Computed values

compound & symmetry & case & functional & remark & result & measured \\
\hline
rubidium molybdenum indium fluoride RbMoIn2F6 & Fm-3m & - & DFT (PBE) & - & net magnetization 0.30 μB per atom & - \\
ZrTiV2Si4 & Pmmm & - & PET-MAD-S 1.6 (machine-learned potential) & - & lowest optical phonon frequency at Γ (imaginary shown as negative) -95.76 1/cm & - \\
2H-ZnS & - & -2.4% biaxial strain in the (0001) plane & MACE-MPA-0 (machine-learned potential) & - & V/N 19.6 Å³ per atom & unstrained ZnS (P63mc): volume = 19.81 Å³/atom (diffraction) \\
strontium gallium aluminum germanide Sr2GaAl2Ge & Pmm2 & - & PET-OMat-S (machine-learned potential) & - & lowest optical phonon frequency at Γ (imaginary shown as negative) 72.43 1/cm & - \\
cubic SrHfO3 & Pm-3m & - & DFT (PBE) & - & electron effective mass 0.49 m_e & - \\
barium platinum silicide BaPtSi3 & I4mm & -0.5% uniaxial strain along [001] & PW91 & - & computed band gap 0.00 eV & unstrained BaPtSi3 (I4mm): band gap = 0 eV (a metal, no gap) \\
barium ruthenium tin oxide Ba2RuSnO6 & P4/mmm & +1% biaxial strain in the (001) plane & DFT (r2SCAN) & doubtful & electron spin polarization in an energy window around E_F -87.23 %; largest atomic spin magnetic moment 1.143 Bohr magnetons & - \\
MgAl2ZrO6 & Pmma & Pmma order with 67% unlike pairs & MACE-MPA-0 (machine-learned potential) & - & formation energy per atom -3.09 eV/atom & - \\
CsSrWNbO6 & F-43m & - & SevenNet-l3i5 (machine-learned potential) & - & elastic stiffness constant C11 -1866 GPa; elastic stiffness constant C12 1141 GPa; elastic stiffness constant C44 46.59 GPa & - \\
GaAl4PAs4 & R3m & +1% biaxial strain in the (0001) plane & DFT (PBE) & doubtful & static dielectric constant ε_0 12.3 & - \\
18H-SiC & - & - & PET-OMat-S+D3(BJ) (machine-learned potential) & - & V/N 10.3 Å³ per atom & SiC (51-layer polytype, R3m): volume = 10.34 Å³/atom (diffraction) \\
tungsten sulfide WS2 & - & two-dimensional crystal & Stillinger-Weber (force field) & without LO-TO splitting & maximum zone-center phonon frequency (no LO-TO splitting) 486 1/cm & - \\
In2AsSb & P3m1 & - & PET-MAD-S 1.6 (machine-learned potential) & - & lowest optical phonon frequency at Γ (imaginary shown as negative) 37.28 1/cm & - \\
cerium titanium oxide Ce3TiO8 & P4/mmm & - & DFT (PBE) & - & cell length a 3.753 angstrom; lattice constant c 10.71 angstrom; volumetric mass density 6.563 g/cm³; mean NN distance 2.286 angstrom & - \\
zinc telluride ZnTe & - & - & revPBE+D3(BJ) & - & VRH shear modulus G 22.66 GPa; VRH-averaged elastic modulus E 59.30 GPa; elastic stiffness constant C11 70.19 GPa; elastic stiffness constant C12 42.29 GPa; elastic stiffness constant C44 31.37 GPa & shear modulus = 23.4 GPa, Young's modulus = 60 GPa (polycrystal, 298 K), C11 = 71.34 GPa (cubic, single crystal, 298 K), C12 = 42.3 GPa, C44 = 31.1 GPa (cubic, single crystal, 298 K) \\
HoBi & Fm-3m & +3% shear strain between [110] and [001] & DFT (PBEsol) & - & mean NN distance 3.140 angstrom; minimum first-shell distance around Bi 3.140 angstrom; longest Bi bond length in the first coordination shell 3.140 angstrom & - \\
tin silicide Sn9Si & R3m & - & PET-OMAD-S (machine-learned potential) & - & V/N 33.2 Å³ per atom & - \\
lanthanum bismuth aluminum oxide LaBiAl2O6 & P4/nbm & - & MACE-MPA-0 (machine-learned potential) & - & V/N 11.2 Å³ per atom & - \\
Ga7AlN8 & Cm & - & DFT (PBEsol) & - & directionally averaged hole effective mass (harmonic mean) 0.447 m_e & - \\
NiAs-type FeS & P6_3/mmc & on the lattice of FeSe & DFT (PBEsol) & without LO-TO splitting & maximum zone-center phonon frequency (no LO-TO splitting) 211 1/cm & - \\
zinc indium gallium oxide Zn4InGaO7 & P6_3/mmc & - & DFT (PBE) & - & electron effective mass 0.16 m_e & - \\
cadmium magnesium chloride CdMgCl4 & - & two-dimensional crystal & HSE06@PBE & - & CBM depth below vacuum 3.45 eV & - \\
MoO3 & - & sheet, +1% biaxial strain in its plane & WC & - & E_strain 1.914 meV/atom; average in-plane stress (tensile positive) 1.732 N/m & - \\
Rh-Co compound RhCo3 & P-6m2 & +2.4% uniaxial strain along [0001] & DFT (PBEsol) & - & net magnetization 0.00 μB per atom & - \\